First-principles data

Calculations on WMoSSe3 [#31] with HISS yield a computed E_g^dir of 1.762 eV. Calculations on YAgAu2 [#139] with PBEsol yield a computed band-gap energy of 0.00 eV. With PBEsol, we obtain for tetragonal scheelite BiVO4 (remark: without LO-TO splitting) a highest Γ-point phonon frequency of 809 cm^-1. Experiment gives BiVO4 (C2/c) a highest zone-centre phonon of 820 cm⁻¹ (powder, symmetric V-O stretching, Raman-active modes only, Raman spectroscopy). Calculations on Cu4P [#87] with LDA yield a formation energy per atom of 0.00 eV/atom. Calculations on La2CuSi [#225] with MS0 yield a density of electronic states g(E) within roughly 0.2 eV on either side of the Fermi level of 0.847 states/eV per atom and an average Fermi velocity of 2.742 10⁵ m/s. Calculations on BaRh2Zn3 [#191] with HSE06 yield a computed band-gap energy of 0.00 eV. Calculations on Ir2CoCuAl4 [#21] with PBEsol yield a formation energy per atom of -0.59 eV/atom. Calculations on NaScMnCl6 [#149] with MACE-MPA-0 (machine-learned potential) (remark: doubtful: it relaxed to a cell whose proportions differ from the given one's by over 8%) yield a lowest zone-center optical phonon frequency (negative if imaginary) of -73.76 cm^-1. Calculations on BeZnSe2 [#26] with PBEsol yield a formation energy per atom of -0.72 eV/atom. With r2SCAN, we obtain for Ba2ZrTiO6 [#225] (+0.75% uniaxial deformation along [111]) a static k value of 147.8. With PET-OMAD-S (machine-learned potential), we obtain for Cd2Zn2S3Te [#156] a G_VRH of 18.41 GPa, a Hill-averaged Young's modulus of 49.82 GPa, a C11 of 76.32 GPa, a C12 of 43.95 GPa, a C13 of 40.03 GPa and a C33 of 114.9 GPa. Calculations on YTl2BiS4 [#10] with HSE06 yield a computed band-gap energy of 1.39 eV. With r2SCAN+rVV10, we obtain for moganite (SiO2) [C2/c] (-1.5% biaxial strain in the (100) plane) an energy difference ΔE with respect to the unstrained lattice of 1.325 meV atom⁻¹ and an average in-plane normal stress (+ tensile, − compressive) of -1.208 GPa. With PET-OMAD-S (machine-learned potential), we obtain for BaMgZnAl [#216] (at 1.5 GPa) a lowest zone-center optical phonon frequency (negative if imaginary) of 92.01 cm^-1. With r2SCAN, we obtain for Ca2AuCuP2 [#187] (ε_biax = -1% in the (10-10) plane) a lowest zone-center optical phonon frequency (negative if imaginary) of 73.99 cm^-1. With N12, we obtain for Ag2CdVTe4 [#121] (-1.5% uniaxial deformation along [001]) a density of electronic states g(E) within roughly 0.2 eV on either side of the Fermi level of 0.381 states/eV per atom, an electron spin polarization in an energy window around E_F of 98.07 %, a largest local magnetic moment (spin contribution) of 1.092 Bohr magnetons, an energy difference ΔE with respect to the unstrained lattice of 0.402 meV atom⁻¹ and a uniaxial tensile stress (negative in compression) of -0.298 GPa. Calculations on Pb2CdSn3Se6 [C2/m] with HSE06 yield a computed E_g^dir of 0.784 eV. With r2SCAN+D3(BJ)-ATM, we obtain for ZnCdI4 [#17] a one-third of the trace of the high-frequency dielectric tensor of 3.919 and a polarization-averaged long-wavelength refractive index of 1.980. With r2SCAN+D3(BJ), we obtain for Sb2S3 [#166] a mean atomic volume of 24.2 Å³ per atom. In experiments on Sb2S3 (Pnma), the volume is 24.25 Å³/atom (173 K, diffraction). Calculations on Nb4N4S3O [#1] with MACE-MPA-0 (machine-learned potential) yield a G_VRH of 39.54 GPa, a Hill-averaged Young's modulus of 105.0 GPa, a frequency of the highest optical mode at Γ in the computed cell of 498.3 cm^-1, a Poisson's ratio from the Hill-averaged bulk and shear moduli of 0.328, a polycrystalline longitudinal sound velocity of 5.448 km s⁻¹ and a polycrystalline shear wave velocity of 2.755 km s⁻¹. Calculations on Mg2ZrIn5 [#21] with r2SCAN yield a mean atomic volume of 23.4 Å³ per atom. Calculations on Ti2TaWC4 [P2/m] with PET-OMat-S (machine-learned potential) yield a mean atomic volume of 10.5 Å³ per atom. Calculations on stannite-type Cu2ZnSnS4 (+1.5% uniaxial deformation along [100]) with LDA (remark: doubtful: the gap is so narrow that the bands may be crossed or inverted) yield a computed band-gap energy of 0.03 eV. Calculations on Ca2AgCuS4 [C2/m] with HSE06 yield an incompressibility of 54 GPa. With HSE06, we obtain for Sc3InN4 [#215] a computed band-gap energy of 3.46 eV. Calculations on Mg4P2O [I4/mmm] with WC yield an electron effective mass m* of 0.31 m0. Calculations on Ga6AlAsSb6 [#44] (-0.5% uniaxial deformation along [100]) with r2SCAN yield an energy difference ΔE with respect to the unstrained lattice of 0.205 meV atom⁻¹ and a uniaxial tensile stress (negative in compression) of -0.472 GPa. With r2SCAN, we obtain for SnMoGe2 [#26] (constrained to the SnPbGe2 lattice) a net spin moment of 0.50 μ_B/atom. Calculations on InGa3Se4Te2 [#8] with r2SCAN yield a lowest zone-center optical phonon frequency (negative if imaginary) of 40.04 cm^-1. Calculations on LaSc2Ga2 [#139] with PBEsol yield an incompressibility of 68 GPa. With r2SCAN, we obtain for Pd [#225] a unit cell dimension a of 3.914 Å, a mass density of 11.79 g/cm^3, a mean nearest-neighbour distance of 2.767 Å and a closest interatomic contact involving palladium of 2.767 Å. Measurements on it find a = 3.89 Å (fcc, 298 K) and a density of 12.02 g/cm³ (wrought metal). Calculations on Ge2Y2S5 [P-3m1] with rVV10 yield an incompressibility of 43 GPa.